Computed values

## SrTaNO2 in Pmc2_1, No. 26
DFT-PBEsol results
computed band gap: 1.00 eV
expt.: SrTaNO2 (tetragonal perovskite, I4/mcm): band gap 2.1 eV (powder, diffuse reflectance)

## Tl2NbO3F in I4mm, No. 107
DSH results
computed band gap: 3.76 eV

## AuAg4 in I4/m, No. 87
BEEF-vdW results
computed band gap: 0.00 eV

## Rb2LiCdF6 in Fm-3m, No. 225, -1% biaxial strain parallel to (001)
DFT-r2SCAN results
computed band gap: 0.00 eV

## SrAs2Se3S in P1, No. 1, P1-type order, 54% pairs of dissimilar atoms
DFT-HSE06 results
computed band gap: 1.84 eV

## HfSnPt2Se8 in P2/m, No. 10, -0.75% biaxial strain parallel to (001)
rev-vdW-DF2 results
computed band gap: 0.16 eV

## ordered Ta1.5Nb0.5O5 in Cm, No. 8, pressurized to 4 GPa
evGW0@r2SCAN results
computed band gap: 3.47 eV

## orthorhombic inverse perovskite Ca3SiO in Pnma, No. 62, pressurized to 1.5 GPa
GW (G₀W₀@HSE06) results
computed band gap: 0.91 eV
expt.: Ca3SiO (Pnma) at ambient pressure: band gap 0.87 eV (powder, diffuse reflectance)

## Al3B3As4Sb2 in P3m1
DFT-r2SCAN results
computed band gap: 0.00 eV

## TiSn3S8 in R-3m, No. 166
DFT-r2SCAN results
computed band gap: 0.88 eV

## bcc Sn in Im-3m, at 3 GPa
DFT-PBEsol results
computed band gap: 0.00 eV
expt.: Sn (α) at ambient pressure: band gap 0.0 eV (300 K, direct)

## MgAl2O4 in R3m, -3.6% uniaxial strain along [11-20], other dimensions held
DFT-HSE06 results
computed band gap: 6.81 eV